First-principles data

BaCaZr2O6 (Amm2, no. 38)
functional: GGA-PBE
density: 5.149 g/cm³
mean distance to the nearest neighbour: 2.161 Å
lattice constant a: 8.327 Å
lattice constant b: 5.885 Å
lattice constant c: 6.000 Å
mean distance from the Ca site to its 12 nearest neighbours: 2.933 Å

YScO3 (Pm-3m, no. 221)
functional: GGA-PBE
density: 4.656 g/cm³
mean distance to the nearest neighbour: 2.175 Å
lattice constant a: 4.018 Å
shortest distance from Sc to another atom: 2.009 Å
measured: YScO3 (perovskite, Pnma): density = 4.931 g/cm³ (from unit-cell volume)

Sn2PbSi5 (Cmm2)
functional: GGA-PBE
density: 4.629 g/cm³
mean distance to the nearest neighbour: 2.508 Å
lattice constant a: 8.304 Å
lattice constant b: 8.443 Å
lattice constant c: 5.986 Å
mean distance from the Pb site to its 4 nearest neighbours: 2.724 Å

MoSSe (P-3m1, no. 164)
functional: PBE+D3(BJ)
density: 6.212 g/cm³
mean distance to the nearest neighbour: 2.444 Å
lattice constant a: 3.211 Å
lattice constant c: 12.40 Å
mean distance from the Mo site to its 6 nearest neighbours: 2.463 Å

HfC (P63mc, no. 186)
functional: GGA-PBEsol
density: 11.17 g/cm³
mean distance to the nearest neighbour: 2.172 Å
lattice constant a: 3.768 Å
lattice constant c: 9.215 Å
mean distance from the Hf site to its 4 nearest neighbours: 2.203 Å
measured: HfC (Fm-3m): density = 12.7 g/cm³ (ceramic, 298 K)

YGa3Al2N6 (P3m1, no. 156)
functional: GGA-PBE
density: 4.880 g/cm³
mean distance to the nearest neighbour: 1.965 Å
lattice constant a: 3.268 Å
lattice constant c: 16.04 Å
mean distance from the Y site to its 4 nearest neighbours: 2.179 Å

YIn7N8 (P4/mmm)
functional: GGA-PBEsol
density: 8.134 g/cm³
mean distance to the nearest neighbour: 2.301 Å
lattice constant a: 3.323 Å
lattice constant c: 18.58 Å
mean distance from the In site to its 6 nearest neighbours: 2.337 Å

NaLaTi2O6 (P4/mmm, no. 123)
functional: GGA-PBEsol
density: 5.064 g/cm³
mean distance to the nearest neighbour: 2.079 Å
lattice constant a: 3.855 Å
lattice constant c: 7.801 Å
mean distance from the Ti site to its 6 nearest neighbours: 1.943 Å

2H-Ag
functional: GGA-PBEsol
density: 10.76 g/cm³
mean distance to the nearest neighbour: 2.849 Å
lattice constant a: 2.849 Å
lattice constant c: 4.735 Å
mean distance from the Ag site to its 12 nearest neighbours: 2.866 Å
measured: a = 2.93, c = 4.79 Å (diffraction); Ag (phase not stated): density = 10.5 g/cm³ (293 K, cubic)

LuTaO4 (P-4m2, no. 115)
functional: GGA-PBE
density: 10.39 g/cm³
mean distance to the nearest neighbour: 2.062 Å
lattice constant a: 3.550 Å
lattice constant c: 5.324 Å
mean distance from the Lu site to its 4 nearest neighbours: 2.121 Å
measured: LuTaO4 (phase not stated): density = 9.75 g/cm³

Hg3Se2Te (P-3m1, no. 164)
functional: r²SCAN
density: 9.726 g/cm³
mean distance to the nearest neighbour: 2.908 Å
lattice constant a: 4.138 Å
lattice constant c: 10.22 Å
mean distance from the Hg site to its 6 nearest neighbours: 2.935 Å

AlTaO4 (P21)
functional: GGA-PBEsol
density: 7.670 g/cm³
mean distance to the nearest neighbour: 1.907 Å
lattice constant a: 4.897 Å
lattice constant b: 4.736 Å
lattice constant c: 5.115 Å
β of the conventional cell: 97.05 °
measured: AlTaO4 (alumotantite, Pbcn): density = 7.47 g/cm³

Li2SrTa2S7 (I4/mmm, no. 139)
functional: GGA-PBE
density: 4.563 g/cm³
mean distance to the nearest neighbour: 2.493 Å
lattice constant a: 4.880 Å
lattice constant c: 21.02 Å
mean distance from the S site to its first shell of neighbours: 2.453 Å

Pb2SrInO6 (Fm-3m, no. 225)
functional: GGA-PBEsol
density: 7.423 g/cm³
mean distance to the nearest neighbour: 2.265 Å
lattice constant a: 8.608 Å
mean distance from the In site to its 6 nearest neighbours: 2.042 Å

rhombohedral BiAlO3 (R3c, no. 161)
functional: GGA-PBE
density: 8.237 g/cm³
mean distance to the nearest neighbour: 1.982 Å
lattice constant a: 5.424 Å
lattice constant c: 13.48 Å
mean distance from the Al site to its 6 nearest neighbours: 1.948 Å
measured: density = 8.201 g/cm³ (perovskite, from unit-cell volume), a = 5.375, c = 13.391 Å (powder)

NbRe2 (I4/mmm, no. 139)
functional: GGA-PBE
density: 16.19 g/cm³
mean distance to the nearest neighbour: 2.743 Å
lattice constant a: 3.173 Å
lattice constant c: 9.480 Å
mean distance from the Re site to its 8 nearest neighbours: 2.745 Å